PtRhMnMg(110) surface (space group F-43m, cubic), 4.3 Å film by TASK => electron work function 3.86 eV
BN (space group P-6m2, hexagonal), Au_B (site 1 of 2), 3.12% Au by r2SCAN+rVV10 => calculated max. energy gap near EF 2.562 eV, calculated occupied-unoccupied gap 0.860 eV [lab value: undoped BN (P-6m2): optical gap = 6.04 eV (deep-UV cryogenic micro-photoluminescence of the exciton)]
SnCdNa2O4 (space group P2/m, monoclinic), neutral Na_Sn, 32-atom cell by DFT-LDA => net spin magnetisation per cell 3 μ_B, maximum site-projected spin moment 0.464 μ_B
Mo3Cr3Ge2 (space group R32, rhombohedral) by DFT (PBEsol) => V/N 13.3 Å³/atom
Ni2Co6Ti3Sc (space group R3m, rhombohedral) by r2SCAN meta-GGA (remark: doubtful) => DOS near EF (about ±0.4 eV) 0.892 states/eV per atom, degree of spin polarisation around EF -26.64 %, maximum site-projected spin moment 1.613 μ_B
Al2Ni3PdHf2 (space group P3m1, trigonal), neutral Pd_i, 32-atom cell by HSE06 hybrid DFT => DOS near EF (about ±0.4 eV) 0.397 states/eV per atom
NbO (space group Pm-3m, cubic) by HSE06 hybrid DFT => DOS near EF (about ±0.4 eV) 0.264 states/eV per atom
GaNi2Ca(10-10) surface (space group P63/mmc, hexagonal), 10.6 Å film by vdW-DF2 (remark: doubtful: it includes the strain energy of another functional's geometry) => specific surface energy 1.19 J m-2
Al3CuNi (space group R3m, rhombohedral), neutral Cu_Ni, 35-atom cell, from the pure elements by r2SCAN meta-GGA => formation enthalpy 0.60 eV
TiAg2Al (space group P4/mmm) by DFT (PBEsol) => E_form -0.06 eV atom⁻¹
Co4ZrGe6(001) surface (space group I-42m, tetragonal), 12.8 Å film by DFT (PBEsol) => DOS near EF (about ±0.2 eV) 0.452 states/eV per atom
HfNbPt2Ge2 (space group Pmn21) by r2SCAN meta-GGA => calculated density 13.66 g/cm³, average nearest-neighbor distance 2.564 Å, a 3.948 Å, length of lattice vector b 6.541 Å, c-axis lattice parameter 7.595 Å, mean bond length at the Hf site for 15-fold coordination 3.052 Å
K2PbSn2Se4 (space group C2/m) by HSE06 hybrid DFT => a 17.83 Å, length of lattice vector b 4.205 Å, c-axis lattice parameter 8.634 Å, calculated density 4.884 g/cm³, average nearest-neighbor distance 2.857 Å, lattice angle β of the conventional cell 118.2 °
Cu2Pt2La3Ge4 (space group Immm, orthorhombic), neutral V_La (14-fold site), 33-atom cell by r2SCAN meta-GGA => mean outward relaxation of the nearest neighbours around the defect -0.012 Å, max. displacement of host atoms 0.081 Å
VYGe (space group P4/nmm, tetragonal) by r2SCAN meta-GGA => DOS near EF (about ±0.4 eV) 0.571 states/eV per atom, degree of spin polarisation around EF 19.27 %, maximum site-projected spin moment 0.212 μ_B
Al2GaN2As (space group P1, triclinic), Cd_Ga (site 1 of 2), 1 in 8 by r2SCAN meta-GGA => a 3.371 Å, length of lattice vector b 5.595 Å, c-axis lattice parameter 9.289 Å, average bond length at the dopant site (4 nearest neighbors) 2.393 Å, atomic volume change ΔΩ/Ω0 0.848 %